| Crystal | Symmetry | Case | Theory | Remark | Result | measured |
|---|---|---|---|---|---|---|
| monoclinic AlNbO4 | C2/m | - | DD-PBE0 | - | theoretical maximum bandgap in the neighbourhood of the Fermi energy 6.068 eV; theoretical gap between the highest occupied and lowest unoccupied levels 6.068 eV | - |
| ordered W₀.₅Mo₀.₅S₂ | P6̄m2, #187 | neutral interstitial hydrogen (Hᵢ), 24-atom simulation cell | r2SCAN+D3(BJ) | - | theoretical maximum bandgap in the neighbourhood of the Fermi energy 0.550 eV; theoretical gap between the highest occupied and lowest unoccupied levels 0.000 eV | undoped W0.5Mo0.5S2 (alloy, P63/mmc): band gap = 1.4 eV (photoluminescence at ambient conditions) |
| ordered Hg₀.₂₅Zn₀.₇₅S | R3m, #160 | neutral zinc vacancy (V(Zn)) (site 6 of 6), 48-atom simulation cell | hybrid DFT (HSE06) | - | theoretical maximum bandgap in the neighbourhood of the Fermi energy 1.185 eV; theoretical gap between the highest occupied and lowest unoccupied levels 0.000 eV; largest atomic spin magnetic moment 0.000 μB | - |
| ZnAl₄GeN₆ | Cm, #8 | neutral aluminum vacancy (V(Al)) (site 1 of 2), 36-atom simulation cell | HISS | - | theoretical maximum bandgap in the neighbourhood of the Fermi energy 1.843 eV; theoretical gap between the highest occupied and lowest unoccupied levels 1.082 eV; total magnetization of the cell 3 μB; largest atomic spin magnetic moment 0.665 μB | - |
| YAuOSe | Cmme, #67 | sulfur-on-oxygen substitution (S(O)), 1 out of 8 | hybrid DFT (HSE06) | - | theoretical maximum bandgap in the neighbourhood of the Fermi energy 1.361 eV; theoretical gap between the highest occupied and lowest unoccupied levels 1.361 eV | - |
| Cd7Se5Te2 | R3m | Li substituting for Cd (site 7 of 7), 1 in 21 | hybrid DFT (HSE06) | doubtful | theoretical maximum bandgap in the neighbourhood of the Fermi energy 1.077 eV | - |
| ordered AlP₀.₂₅As₀.₇₅ | P4̄m2, #115 | - | r2SCAN0 | - | theoretical maximum bandgap in the neighbourhood of the Fermi energy 2.864 eV; theoretical gap between the highest occupied and lowest unoccupied levels 2.864 eV | - |
| MgMnBi₂S₄Cl₂ | C2/m, #12 | neutral interstitial hydrogen (Hᵢ), 30-atom simulation cell | DD-r2SCANH | not the ground state | theoretical maximum bandgap in the neighbourhood of the Fermi energy 2.084 eV; theoretical gap between the highest occupied and lowest unoccupied levels 2.084 eV; total magnetization of the cell 14 μB; largest atomic spin magnetic moment 4.541 μB | - |
| ordered In₀.₂Al₀.₈N | Imm2, #44 | neutral aluminum vacancy (V(Al)) (site 1 of 2), 50-atom simulation cell | hybrid DFT (HSE06) | - | theoretical maximum bandgap in the neighbourhood of the Fermi energy 1.475 eV; theoretical gap between the highest occupied and lowest unoccupied levels 1.170 eV; total magnetization of the cell 3 μB; largest atomic spin magnetic moment 0.559 μB | In0.2Al0.8N (alloy, P63mc): band gap = 4.24 eV (film, along c, 300 K, spectroscopic ellipsometry) |
| ilmenite-type CuVO₃ | R3̄, #148 | phosphorus-on-vanadium substitution (P(V)), 1 out of 8 | DFT (r2SCAN) | - | theoretical maximum bandgap in the neighbourhood of the Fermi energy 0.579 eV; theoretical gap between the highest occupied and lowest unoccupied levels 0.579 eV | - |
| ordered GeS₀.₁₂₅Se₀.₈₇₅ | Cm, #8 | bismuth-on-selenium substitution (Bi(Se)) (site 1 of 5), 1 out of 14 | mBJ | - | theoretical maximum bandgap in the neighbourhood of the Fermi energy 0.794 eV; theoretical gap between the highest occupied and lowest unoccupied levels 0.000 eV | - |
| SrPb₂SnTe₄ | P4/mmm, #123 | neutral interstitial hydrogen (Hᵢ), 32-atom simulation cell | hybrid DFT (HSE06) | - | theoretical maximum bandgap in the neighbourhood of the Fermi energy 0.289 eV; theoretical gap between the highest occupied and lowest unoccupied levels 0.000 eV | - |